Simulation summary

Compound  Symmetry  System  Method  Remark  Result  experimental value
WVS2Se2  P-6m2  on the lattice of WMoS2Se2  PBE+D3(BJ)  -  net moment 0.14 μB per atom  -
Ca2FeO6Sb  P21/m  -  PBE  not the ground state  lattice constant a 5.507 Å; lattice constant b 7.769 Å; lattice constant c 5.666 Å; density 4.847 g/cm³; mean distance to the nearest neighbour 2.071 Å; β of the conventional cell 90.37 °  -
TaRuRhCo  Pmmm  -  PET-OMat-S (machine-learned potential)  -  volume 13.9 Å³ per atom  -
CaH4ZnO4  -  sheet  WC  -  calculated smallest direct gap 2.989 eV  -
ordered AlAs0.25Sb0.75  R3m  -  PBE  -  mean electron mass 0.09 electron masses  -
HfO2 (hafnium oxide)  -  atomically thin sheet  HSE06  -  electron affinity 2.39 eV  -
In2GaSe2S  -  sheet, +0.75% uniaxial strain along a shortest lattice vector  HSE06@PBE  -  calculated smallest direct gap 2.417 eV  -
Ag-Cu-Au compound AgCuAu  I4mm  at 16 GPa  EAM (force field)  -  volume 13.9 Å³ per atom  -
Pb3ZrTi2O9  Pm  +0.8% uniaxial strain along [001]  PBE  -  calculated smallest direct gap 2.154 eV  -
SnO2 (tin dioxide)  P42/nmc  -  rigid-ion Morse (force field)  doubtful: the cell is unstable against strain in DFT  elastic constant C11 322.9 GPa; elastic constant C12 210.8 GPa; elastic constant C13 23.71 GPa; elastic constant C33 170.5 GPa; elastic constant C44 -14.39 GPa  -
TaAs  I41md  +1.5% biaxial strain in the (110) plane  PBEsol  without LO-TO splitting  top optical phonon 249 cm⁻¹  TaAs (I41md): highest zone-centre phonon 261 cm⁻¹ (at room temperature, by polarised Raman scattering, on a single crystal)
GaBP2  P3m1  -  GW (G₀W₀@PBEsol)  -  calculated band gap 0.98 eV  -
zirconium copper silicide (ZrCuSi2)  P4/nmm  -3% biaxial strain in the (001) plane  PET-MAD-S 1.6 (machine-learned potential)  -  volume 15.0 Å³ per atom  -
lithium bismuth selenide (LiBiSe3)  R-3c  -  LDA  -  density of states within about 0.2 eV of the Fermi level 0.527 states/eV per atom  -
nickel silicide (Ni7Si4)  P-6m2  +0.5% biaxial strain in the (0001) plane  LDA  -  volume 10.9 Å³ per atom  -
AuMg3  P-6m2  -  AM05  -  volume 20.4 Å³ per atom  AuMg3 (P-3c1): volume 19.73 Å³/atom (diffraction)
CsAgO  Cmcm  -  PBEsol  -  volume 29.2 Å³ per atom  CsAgO (I4/m): volume 27.01 Å³/atom (diffraction)
ordered In0.5Al0.5P0.5As0.5  Pmm2  +1% uniaxial strain along [001], other dimensions held  HSE06@PBE  -  calculated band gap 1.74 eV  -
lithium iron selenide (Li2FeSe3)  Cm  -  PBE  -  density of states within about 0.4 eV of the Fermi level 0.498 states/eV per atom; largest spin moment on one atom 2.444 μB  -
alpha-molybdenum disilicide  -  -1.5% biaxial strain in the (110) plane  MACE-MPA-0 (machine-learned potential)  -  volume 13.3 Å³ per atom  unstrained MoSi2 (I4/mmm): volume 13.42 Å³/atom (diffraction)
ordered W0.5Mo0.5S0.5Te1.5  Imm2  -2% biaxial strain in the (010) plane  LDA  -  volume 22.1 Å³ per atom  -
zinc-blende germanium carbide  -  -  r²SCAN  -  volume 11.9 Å³ per atom  -
Bi2Cl8S2Zn3  C2/m  -  LDA  -  lowest optical phonon at the zone centre (negative if imaginary) -29.59 cm⁻¹  -
Au-Ag-In-Sn compound AuAg9InSn  P4mm  -  PET-OMAD-S (machine-learned potential)  -  bulk modulus 105 GPa  -
ε-FeSi-type nickel monosilicide  -  -  PBEsol  -  lattice constant a 4.477 Å; density 6.424 g/cm³; mean distance to the nearest neighbour 2.348 Å  NiSi (B31 (MnP type), Pnma): density 5.86 g/cm³
ordered CoGa0.5Al0.5  P4/mmm  +1% uniaxial strain along [110]  WC  -  density of states within about 0.2 eV of the Fermi level 0.522 states/eV per atom; mean Fermi velocity 2.548 10⁵ m/s  -
Co-Ni-Al compound CoNiAl2  P4/mmm  -  LDA  -  density of states within about 0.2 eV of the Fermi level 0.567 states/eV per atom; mean Fermi velocity 3.891 10⁵ m/s  -
Co-Pt-Al compound CoPt3Al6  P3m1  -  LDA  -  density of states within about 0.2 eV of the Fermi level 0.310 states/eV per atom  -
defect chalcopyrite cadmium gallium telluride  I-4  +0.75% uniaxial strain along [001]  SevenNet-0 (machine-learned potential)  -  volume 33.6 Å³ per atom  unstrained CdGa2Te4 (I-4): volume 31.32 Å³/atom (diffraction)
GeO4Ti  Pmmm  +2% uniaxial strain along [100]  WC  -  hole mass (harmonic mean over directions) 1.523 m_e  -
manganese cadmium selenide (Mn5CdSe)  P4/mmm  -0.8% biaxial strain in the (001) plane  PBEsol  -  lattice constant a 3.790 Å; lattice constant c 6.879 Å; density 7.833 g/cm³; mean distance to the nearest neighbour 2.502 Å; shortest distance from Cd to its first shell of neighbours 2.680 Å; longest distance from Cd to its first shell of neighbours 2.695 Å  -
SSeW  R3m  -  PBE+D3(BJ)  -  volume 18.5 Å³ per atom  -